DFT results

r²SCAN0 predicts that BeOsSi (I4mm) has a cell volume per atom of 11.1 Å3/atom. HSE06+D3 gives SiHF3 (P63) (at 2 GPa) a theoretical direct band gap of 10.63 eV. RPA@PBEsol gives Fe3Al (I4/mmm) (spins ferromagnetic) (remark: doubtful: it includes the strain energy of another functional's geometry) a formation enthalpy of -0.13 eV/atom. In the lab, Fe3Al (Fm-3m) shows a formation enthalpy of -78 kJ/mol (assessed experimental data). r²SCAN+rVV10 predicts that In2GaAs3 (I4/mmm) has a D(E) averaged from about 0.2 eV below to about 0.2 eV above E_F of 0.508 states/eV per atom. DFT-PBEsol predicts that ordered ZrIrAl1.5Ga0.5 (Cm) (+1% biaxial strain in the (010) plane) has a D(E) averaged from about 0.2 eV below to about 0.2 eV above E_F of 0.477 states/eV per atom, an E_strain of 2.069 meV per atom and a mean in-plane stress σ_∥ (positive = tensile) of 1.914 GPa. DFT-r2SCAN predicts that Mg3CdZn3O7 (R3m) (+1.2% biaxial strain in the (0001) plane) has a cell volume per atom of 12.6 Å3/atom. DFT (LDA) gives GeS2 (P21/c) a m_e* of 2.18 mₑ. HSE06+D3(BJ) predicts that Se (C2/m) (at 8 GPa) (remark: doubtful) has a relative enthalpy ΔH vs. the R-3m polymorph of 7.510 meV per atom. MACE-MPA-0 (machine-learned potential) gives La3Cu2Ge4 (C2/m) (+1.2% uniaxial strain along [100]) an E_strain of 0.969 meV per atom and a uniaxial stress (tension positive) of 1.131 GPa. HISS predicts that Ba3Nb2TiO9 (P-3m1) has a cell volume per atom of 13.1 Å3/atom. DFT-HSE06 gives Ge6SSe4Te (Cm) a lattice constant a of 22.23 Å, a b of 3.940 Å, a c lattice constant of 6.803 Å, a calculated density of 5.323 g/cm3, a mean nearest-neighbour (NN) spacing of 2.602 Å and a lattice angle β of the conventional cell of 107.4 degrees. SevenNet-0+D3(BJ) (machine-learned potential) predicts that ordered GaTe0.5Se0.5 (P3m1) has a C44 of 6.98 GPa and a ν_VRH of 0.320. PET-OMat-S (machine-learned potential) gives Fe2WCSn (P4/mmm) (+1% biaxial strain in the (001) plane) a cell volume per atom of 13.3 Å3/atom. DFT-r2SCAN gives CeAg2In (P42/mmc) a theoretical E_gap of 0.00 eV. PET-OMat-S (machine-learned potential) predicts that FeAg2CuO4 (P2/m) (remark: doubtful: it relaxed to a cell whose proportions differ from the given one's by over 8%) has a compression modulus of 122 GPa. DFT-HSE06 predicts that PtIr2Si2 (P-3m1) has a compression modulus of 235 GPa.